Simulation summary

CdS (C2) was studied in HSE06 hybrid DFT, where its calculated bandgap energy equals 1.60 eV. Measurements on CdS (P63mc) find a band gap of 2.42 eV.

Within HSE12s, ZnAlGaO4 (Imma) is found to have a calculated bandgap energy of 5.54 eV.

Within HSE12s+SOC, Zr2NiAs4 (P-4m2) is found to have a calculated bandgap energy of 0.00 eV.

Sb2Te3 (C2/m) was studied in HSE06+D3(BJ), where its calculated bandgap energy equals 0.46 eV. As measured, Sb2Te3 (phase not stated) has a band gap of 0.3 eV (approximate value, p-type).